At the PBE+D4 level, monoclinic ordered Ga0.6Al0.4P(010) surface in Cm, monoclinic (5.7 Å thick layer) shows a calculated band gap of 0.41 eV.

According to GGA-PBE, a (100) slab of BaAl4 (thickness ~9 Å, In replacing the outermost Al atoms) has a work function of 3.74 eV.

At the DFT-LDA level, a 2D slab of β-zirconium nitride chloride (2L) shows an electron effective mass of 0.58 m_e.

At the HSE06@PBE level, the (11-20) surface of Zn2SeTe in P3m1 (6.3 Å film) shows a calculated band gap of 2.94 eV. Measurements on bulk ZnSe0.5Te0.5 (alloy, F-43m) find a band gap of 2.12 eV.

At the LAK level, Ge5Si in Imm2 (remark: doubtful: it includes the strain energy of another functional's geometry) shows a formation energy of 0.03 eV/atom.

At the GGA-PBEsol level, orthorhombic ordered Sn0.5Ge0.5O2(010) surface in Cmmm, orthorhombic (13.1 Å thick layer) shows an electron affinity of 6.50 eV.

At the DFT-LDA level, tetragonal MnCuCdAl(110) surface in P4mm, tetragonal (4.0 Å thick layer) (remark: doubtful: it includes the strain energy of another functional's geometry) shows a surface energy of 1.55 J/m2.

At the HSE level, the (110) surface of zinc-blende AlAs in F-43m (22.3 Å film) shows an ionization potential of 5.78 eV. Experimentally, AlAs (F-43m) has an ionisation energy of 6 eV.

At the r²SCAN level, tetragonal Ga2AlP3(100) surface in I-4m2, tetragonal (5.8 Å thick layer) shows an electron affinity of 5.08 eV.

At the GGA-PBEsol level, SnGeSeTe in R3m shows a calculated band gap of 0.40 eV.

At the GGA-PBEsol level, orthorhombic Pb2SnSe3(100) surface in Immm, orthorhombic (10.7 Å thick layer) shows a calculated band gap of 0.00 eV. Measurements on Pb2SnSe3 (alloy, Fm-3m) find a band gap of 0.1 eV (film, doped, 2 K, infrared Landau-level magneto-spectroscopy).

At the r²SCAN level, the (110) surface of TaTe4 in P4/mcc (13.8 Å film) (remark: doubtful: it includes the strain energy of another functional's geometry) shows a surface energy of 0.19 J/m2.

According to PET-OMat-S (machine-learned potential), orthorhombic Ta2NbGe4Si2 in C222, orthorhombic (remark: without LO-TO splitting) has a highest zone-center phonon of 363 cm-1.

According to PW91, Bi substituting for Ge (site 1 of 2) in SnGe3Se8 in P-4 (1 in 6) (remark: doubtful) has a net spin moment of the cell of 0.332 μB and a largest spin moment on one atom of 0.066 μB.

According to DFT-LDA, monoclinic ScInSi2O7 in C2, monoclinic has a static dielectric constant of 9.6.

According to GGA-PBEsol, monoclinic ordered Sc0.5In0.5N in P2/m, monoclinic has a calculated widest gap near the Fermi level of 1.198 eV and a calculated gap between filled and empty levels of 1.198 eV.

According to GGA-PBE, tetragonal WGeSi in I4mm, tetragonal has a lattice constant a of 3.287 Å, a lattice constant c of 8.082 Å, a density of 10.82 g/cm³, a mean distance to the nearest neighbour of 2.647 Å and a shortest distance between two atoms of 2.644 Å.

At the MACE-MPA-0+D3(BJ) (machine-learned potential) level, 2H-tin disulfide shows a volume of 22.2 Å³/atom.

At the GGA-PBEsol level, substitutional carbon on the nitrogen site (next to 1 In and 5 Sc) in monoclinic Sc2InN3 in C2/m, monoclinic (dopant: C, 8.33%) shows a calculated widest gap near the Fermi level of 0.802 eV and a calculated gap between filled and empty levels of 0.000 eV.

According to r²SCAN, substitutional scandium on the hafnium site (6-fold site) in tetragonal Hf3Ge2 in P4/mbm, tetragonal (on 1 of 18 sublattice sites) has a lattice constant a of 7.119 Å, a lattice constant c of 3.710 Å, a mean distance from the doped site to its 6 nearest neighbours of 2.810 Å and a change in volume per atom of 0.322 %.

According to DFT-LDA, a neutral selenium-on-arsenic antisite (6-fold site) in a sheet of arsenic triselenide (Se-rich environment, 30 atoms per supercell) (remark: doubtful) has a formation energy of 1.02 eV.

According to DFT-LDA, a 2D slab of rhombohedral Hf3Se5Te in R3, rhombohedral (1 ML) has an electron affinity of 5.15 eV.

According to HSE06@PBE, orthorhombic GaAl2As3(010) surface in Imm2, orthorhombic (12.1 Å thick layer) has an ionization potential of 5.55 eV.

At the GGA-PBEsol level, a neutral titanium vacancy (site 2 of 2) in trigonal ordered Hf0.2Ti0.8Se2 in P-3m1, trigonal (supercell of 45 atoms) shows a density of states within about 0.4 eV of the Fermi level of 0.416 states/eV per atom.

At the GGA-PBEsol level, a (010) slab of CoFe (t_film ≈ 12 Å, surface ∥ parent {110}_cubic, outermost Fe → Mo) shows a magnetic moment of 1.45 μB/atom.

According to r2SCAN+rVV10, substitutional fluorine on the oxygen site (site 2 of 2) in layered Li2MnO3 in C2/m, monoclinic (on 1 of 18 sublattice sites) has a net spin moment of the cell of 1 μB and a largest spin moment on one atom of 3.161 μB.

At the TPSS level, w-aluminum nitride(10-10) surface (13.5 Å thick layer) shows a calculated band gap of 2.87 eV. In the lab, bulk AlN (adamantine, P63mc) shows a band gap of 6.2 eV (300 K).

At the GGA-PBE level, the (010) surface of Ni3Te2 in P21/m (7.6 Å film) shows a surface energy of 0.76 J/m2.

According to GGA-PBE, a neutral molybdenum vacancy in hexagonal HfMoN2 in P-6m2, hexagonal (supercell of 36 atoms) has a density of states within about 0.4 eV of the Fermi level of 0.474 states/eV per atom.

At the rev-vdW-DF2 level, a sheet of WMoSe2Te2 in Pm (2 layers) (remark: doubtful) shows an ionization potential of 5.13 eV.

At the GGA-PBE level, cubic YHo3N4 in Pm-3m, cubic shows a largest spin moment on one atom of 3.869 μB.

According to GGA-PBEsol, the (010) surface of TiSi in Cmmm (10.3 Å film) has a work function of 3.71 eV.